## cubic Ba2GaSn6 (Fm-3m)
DFT-PBEsol results
volume: 29.4 Å³/atom

## orthorhombic HfTiPt3Ni3 (Fmmm)
DFT-r2SCAN results
volume: 13.9 Å³/atom

## rhombohedral InSnI3 (R-3)
DFT-r2SCAN results
volume: 45.3 Å³/atom

## MoGe2 (P6222)
MACE-MPA-0 (machine-learned potential) results
volume: 15.4 Å³/atom
measured: MoGe2 (Pnma): volume = 15.65 Å³/atom (diffraction)

## tetragonal MgCd4O5 (I-4)
DFT-PBEsol results
volume: 15.3 Å³/atom

## Mg3ZnSe3Te (Pmm2)
DFT-r2SCAN results
volume: 26.9 Å³/atom

## monoclinic Mg2Zn3O5 (C2)
DFT-HSE06 results
volume: 11.9 Å³/atom

## tetragonal Zr3In2Ga (P4/mmm)
PET-OMAD-S (machine-learned potential) results
volume: 20.2 Å³/atom

## tetragonal ThOSe (P4/nmm)
MACE-MPA-0 (machine-learned potential) results
volume: 19.0 Å³/atom
measured: volume = 19.10 Å³/atom (diffraction)

## orthorhombic Au4Sn3Sb (Pmm2)
DFT-PBEsol results
volume: 21.7 Å³/atom

## tetragonal SnGeTe4 (I-4)
DFT (LDA) results
volume: 32.5 Å³/atom

## Rh2Pt (I4/mmm)
PET-OMAD-S (machine-learned potential) results
volume: 14.0 Å³/atom

## rhombohedral Ti8Ta6Al (R-3)
DFT-r2SCAN results
volume: 17.5 Å³/atom

## CdHgZn2Te4 (Pm)
DFT (LDA) results
volume: 29.7 Å³/atom

## trigonal Pu2TaRh9 (P-3m1)
PET-OMat-S (machine-learned potential) results
volume: 15.7 Å³/atom

## cubic SrRhAs (P213)
r²SCAN+SOC results
volume: 23.2 Å³/atom